Benchmark for A15 Ti3Ir

Debye temperature. Calculations give 172 K with rVV10, 197 K with PBE+D3, 153 K with vdW-DF-cx, 153 K with LDA, 158 K with PBEsol, 167 K with AM05, 178 K with revTPSS and 230 K with revPBE+D3. In the lab it is 238 K (calorimetric, specific heat).

Lattice constant a. Calculations give 4.992 Å with HSE06, 4.996 Å with r2SCANh, 5.016 Å with PBE, 4.989 Å with r2SCAN+rVV10, 4.983 Å with r2SCAN0, 5.043 Å with revPBE, 5.035 Å with B3LYP, 4.95 Å with AM05, 4.952 Å with PBEsol, 4.908 Å with LDA, 5.058 Å with LAK, 4.996 Å with r2SCAN, 5.104 Å with vdW-DF2 and 4.99 Å with PBE0. Experiment gives 5.007 Å (Cr3Si type (A15)), 5.009 Å (A15) and 5.012 Å (A15).

Band gap. Calculations give 0.00 eV with PBE, 0.00 eV with optB88-vdW, 0.00 eV with HSE12s, 0.00 eV with LDA, 0.00 eV with HISS, 0.00 eV with r2SCAN+rVV10, 0.00 eV with PBEsol, 0.00 eV with r2SCAN+D3(BJ)-ATM, 0.00 eV with MS-PBEl, 0.00 eV with r2SCAN, 0.00 eV with PBEsol+DMFT, 0.00 eV with BEEF-vdW, 0.00 eV with revTPSS and 0.00 eV with HSE06. Experiment gives 0 eV (A15, a metal, no gap).

Volume. Calculations give 15.45 Å³/atom with rev-vdW-DF2, 15.25 Å³/atom with vdW-DF-cx, 15.53 Å³/atom with PBE0, 15.47 Å³/atom with HSE06, 15.89 Å³/atom with CHGNet 0.3.0 (machine-learned potential), 16.62 Å³/atom with vdW-DF2, 15.76 Å³/atom with PBE, 15.64 Å³/atom with r2SCAN, 14.82 Å³/atom with LDA, 15.44 Å³/atom with r2SCAN+D3(BJ)-ATM, 15.1 Å³/atom with HSEsol, 15.68 Å³/atom with r2SCAN-L, 15.21 Å³/atom with PBEsol and 16 Å³/atom with rVV10. In the lab it is 15.71 Å³/atom (diffraction) and 15.64 Å³/atom (diffraction).